Calculated properties

| formula | space group | system | measured | method | remark | result |
|---|---|---|---|---|---|---|
| Ta2WMo2 | Fmmm | (001)-plane biaxial strain: +3% | - | DFT-PBEsol | - | electronic density of states near the Fermi level (within about 0.2 eV) 0.564 states/eV per atom; strain-induced change in total energy 32.47 meV atom⁻¹; average in-plane normal stress (+ tensile, − compressive) 10.20 GPa |
| Mg4Zn3O7 | R-3m | +2.4% biaxial strain in the (0001) plane | - | optB88-vdW | - | computed E_gap 2.05 eV |
| Cs2AgTaS4 | Fddd | +1.5% [100] uniaxial strain | - | DFT-PBEsol | doubtful | me* 2.96 m0 |
| CaCoO2 | P4/mmm | - | - | DFT (LDA) | - | electronic density of states near the Fermi level (within about 0.2 eV) 0.775 states/eV per atom; mean Fermi velocity ⟨vF⟩ 2.778 10⁵ m/s; spin polarization near the Fermi level -74.12 %; largest on-site spin moment 1.673 μB |
| KLiNb2O6 | R3 | - | - | DFT-PBEsol | doubtful | harmonic mean of the directional hole effective masses 3.056 m0 |
| HfZrGeSiO8 | I-4 | (001)-plane biaxial strain: +0.8% | - | DFT-PBE | - | perpendicular strain ε⊥ along the (001) normal -0.713 % |
| W3ReS8 | Pmm2 | under uniaxial strain of +2.4% in the [001] direction, other dimensions fixed | - | DFT (LDA) | - | electronic density of states near the Fermi level (within about 0.4 eV) 0.219 states/eV per atom |
| SnSi3O8 | C2 | - | - | SevenNet-l3i5+D3(BJ) (machine-learned potential) | - | incompressibility 17 GPa |
| wurtzite AlAs | P63mc | - | AlAs (F-43m): band gap = 2.16 eV (298 K) | DFT-HSE06 | - | computed E_gap 2.44 eV |
| zinc-blende InP | F-43m | - | band gap = 1.34 eV (zincblende, 300 K, direct) | DFT (LDA) | - | computed minimum direct band gap 0.456 eV |
| Mg5Se2Te3 | R3m | - | - | DFT-r2SCAN | - | me* 0.22 m0 |
| LuF3 | P-3m1 | +1.5% shear strain between [1-100] and [11-20] | - | PBEsol+D3(BJ) | - | computed minimum direct band gap 6.912 eV |
| willemite-II Si3N4 | I-43d | -1.2% uniaxial strain along [111] | - | DFT-PBE | - | strain-induced change in total energy 2.256 meV atom⁻¹; σ (uniaxial, tension positive) -6.040 GPa |
| Fe3Al | Fm-3m | at 2.5 GPa | - | PET-OMat-S (machine-learned potential) | - | lowest q = 0 optical phonon frequency ν_opt (minus sign if imaginary) 210.3 cm⁻¹ |
| Y3TlZnP4 | P-43m | - | - | PET-OMAD-S (machine-learned potential) | - | formation energy from the elements -0.76 eV/atom |
| Ga2NP | P-6m2 | with the lattice vectors of Al2NP | - | rVV10 | - | ⟨dNN⟩ 2.112 Å; average distance from the Ga site to its 3 nearest neighbors 2.112 Å |
| Zr3Mo3Bi2 | R32 | - | - | PET-MAD-S 1.6 (machine-learned potential) | - | incompressibility 147 GPa |
| Ta3WS8 | Imm2 | (010)-plane biaxial strain: +1.2% | - | PBE+D3(BJ) | - | cell volume per atom 18.5 A^3/atom |
| Ti7NiSi8 | Pm | - | - | rSCAN | doubtful: it includes the strain energy of another functional's geometry | formation energy from the elements -0.67 eV/atom |
| YScGa2O6 | P21/c | -3% biaxial strain in (001), no Poisson relaxation | - | DFT-PBEsol | - | me* 0.40 m0 |
| Zn5S2Se3 | I-4m2 | +1.5% biaxial strain in (100), no Poisson relaxation | ZnS0.4Se0.6 (alloy, F-43m): band gap = 2.83 eV (film, optical transmittance) | DFT-HSE06 | - | computed E_gap 2.37 eV |
| VTiCN | P4/mmm | -2% [001] uniaxial strain | - | DFT-PBEsol | - | cell volume per atom 9.0 A^3/atom |
| La3MnBr3 | Pm-3m | - | - | DFT-PBE | not the ground state | electronic density of states near the Fermi level (within about 0.2 eV) 1.044 states/eV per atom; spin polarization near the Fermi level -1.18 %; largest on-site spin moment 2.687 μB |
| Hf3Ti3C4 | P3m1 | at 12 gigapascals | - | WC | - | cell volume per atom 12.7 A^3/atom |